Computed values

[r²SCAN+rVV10] FeC2N4H2 (Pnnm): computed Eg (direct) = 0.85 eV
[G0W0 with the Bethe-Salpeter equation (from r²SCAN)] LiPO3 (C2/c): G0W0-BSE energy of the first direct exciton = 8.86 eV, computed electron–hole binding energy counted in the optical gap E_opt = 1.18 eV
[the Hubbard-I limit (on PBEsol, with multiplets scaled to measurement)] trigonal La2CeAs3 (P-3m1, trigonal): f-ion valence in the Hubbard-I approximation = 3, energy cost of promoting an electron from the occupied bands into the f states within Hubbard-I = 4.4 eV
[r2SCAN] cubic Ce3GeC (Pm-3m, cubic): maximum on-site magnetic moment = 0.68 μB, magnetization = 0.25 T, magnitude of the spin polarization at the Fermi level = 1 %, E(lowest non-FM order) − E(FM) = 28 meV per magnetic atom
[G0W0 from r²SCAN] rhombohedral Ra2SrMoO6 (R-3, rhombohedral), start: r²SCAN: G0W0-corrected r2SCAN minimum direct band gap = 3.84 eV, r2SCAN-based G0W0 direct–fundamental gap difference = 0.00 eV
[HSEsol] tetragonal Cs2RbI3 (P4/mmm, tetragonal): enthalpy of formation = -1.66 eV per atom
[r2SCAN] trigonal LiMnIO6 (P312, trigonal): maximum on-site magnetic moment = 2.47 μB, magnetization = 0.00 T, E(lowest non-FM order) − E(FM) = -6 meV per magnetic atom
[r²SCAN+rVV10] hexagonal KBaBi (P63/mmc, hexagonal): density ρ = 5.34 g/cc, E_compound − E_competing phases = -62 meV per atom, E_coh per atom = 2.84 eV per atom